Calculated properties

PBE predicts that MgZn3O4 in I-42m (+0.75% biaxial strain in the (001) plane) has a V/N of 12.4 Å3/atom. MACE-MPA-0 (machine-learned potential) predicts that InAlHf2O6 in P4/mmm has a V/N of 14.1 Å3/atom. Experiment gives PtS (P42/mmc) a volume of 18.36 Å³/atom (diffraction). GFN1-xTB (tight binding) gives PtS in P42/mmc (remark: doubtful: it relaxed to a cell whose proportions differ from the given one's by over 8%) a V/N of 18.6 Å3/atom. Experimentally, MgS (Fm-3m) has a volume of 17.61 Å³/atom (diffraction). SevenNet-l3i5+D3(BJ) (machine-learned potential) predicts that magnesium monosulfide in P63mc has a V/N of 22.3 Å3/atom. In experiments on W (Im-3m), the volume is 15.85 Å³/atom (diffraction). rSCAN predicts that wolfram has a V/N of 15.7 Å3/atom. PET-OMat-S (machine-learned potential) gives CoPdGeSi in Pm a V/N of 14.2 Å3/atom. Experiment gives PdSi (Pnma) a volume of 14.51 Å³/atom (diffraction). LDA gives PdSi in P213 a V/N of 13.8 Å3/atom. revPBE gives Li4Au2SiSn in R3m a V/N of 16.3 Å3/atom. Measurements on Co (Fm-3m) find a volume of 11.13 Å³/atom (diffraction). r²SCAN+rVV10 gives cobalt metal in I4/mmm (remark: doubtful: it relaxed to a cell whose proportions differ from the given one's by over 8%) a V/N of 10.9 Å3/atom. When unstrained NaBaBi (P-62m) is measured, the volume is 36.16 Å³/atom (diffraction). SevenNet-0 (machine-learned potential) gives NaBaBi in P-62m (+0.75% biaxial strain in the (0001) plane) a V/N of 38.7 Å3/atom. PBE+D3(BJ) predicts that BiSeCl in Pnma has a V/N of 27.5 Å3/atom. Experimentally, unstrained ZnTe (F-43m) has a volume of 28.08 Å³/atom (diffraction). r2SCAN gives zinc telluride (+1% biaxial strain in the (001) plane) a V/N of 28.8 Å3/atom. optB88-vdW predicts that HfSnP2I2 in Pm (-2% biaxial strain in the (100) plane) has a V/N of 30.1 Å3/atom. AM05 predicts that YAlBN3 in P3m1 has a V/N of 11.1 Å3/atom. Experimentally, unstrained Cs2LiInCl6 (R-3m) has a volume of 28.02 Å³/atom (diffraction). r2SCAN predicts that Cs2LiInCl6 in R-3m (+0.8% biaxial strain in the (0001) plane) has a V/N of 28.5 Å3/atom. rev-vdW-DF2 gives rhenium ditelluride in R3m a V/N of 26.0 Å3/atom.